{"compound": "hexagonal Cu1 Sr1", "space_group": "P6₃/mmc, hexagonal", "method": "optPBE-vdW", "volume [Å³/atom]": 31}
{"compound": "cubic In1 Pt1 Ti6", "space_group": "Pm3̄, cubic", "method": "GGA-PBEsol", "volume [Å³/atom]": 16}
{"compound": "trigonal Cd1 Pb5 Se1 Te5", "space_group": "P3m1, trigonal", "method": "GGA-PBEsol", "volume [Å³/atom]": 31}
{"compound": "triclinic B1 C2 Sc2 W2", "space_group": "P1, triclinic", "method": "r²SCAN", "volume [Å³/atom]": 13}
{"compound": "rhombohedral Ag3 S8 Sc3 V1", "space_group": "R3̄m, rhombohedral", "method": "HISS", "remark": "doubtful", "volume [Å³/atom]": 20}
{"compound": "cubic Ag2 Hf1 O6 S1", "space_group": "Fm3̄m, cubic", "method": "GGA-PBEsol", "volume [Å³/atom]": 10}
{"compound": "Sc2Mn2Ga2C", "space_group": "C2/m", "system": "at 20 GPa", "method": "r²SCAN-L", "volume [Å³/atom]": 13}
{"compound": "orthorhombic CaTiO₃", "method": "r²SCAN+SOC", "volume [Å³/atom]": 11, "experiment": "volume = 11.17 Å³/atom (298 K, diffraction)"}
{"compound": "Ir3Fe3Pd", "space_group": "Cmcm", "method": "r²SCAN", "volume [Å³/atom]": 14}
{"compound": "Sc2Zn5In", "space_group": "Amm2", "method": "r²SCAN", "volume [Å³/atom]": 17}
{"compound": "orthorhombic Sb1 Sc5", "space_group": "Cmmm, orthorhombic", "system": "at 0.5 GPa", "method": "GGA-PBEsol", "volume [Å³/atom]": 22}
{"compound": "Zr6O3N", "space_group": "R32", "system": "R32 order with 0% unlike pairs", "method": "GGA-PBEsol", "volume [Å³/atom]": 14}
{"compound": "orthorhombic Fe1 Ir3 Pd3 Pt1", "space_group": "Pmm2, orthorhombic", "method": "r²SCAN", "volume [Å³/atom]": 14}
{"compound": "selenospinel CuRh₂Se₄", "system": "-1.5% biaxial strain in the (100) plane", "method": "r²SCAN", "volume [Å³/atom]": 19}
{"compound": "tetragonal Cu2 Pb4 V1 Zr1", "space_group": "P4mm, tetragonal", "method": "r²SCAN", "volume [Å³/atom]": 21}
{"compound": "tetragonal Ge4 Ir1 Rh1", "space_group": "P4/mmm, tetragonal", "method": "MS-B86bl", "volume [Å³/atom]": 17}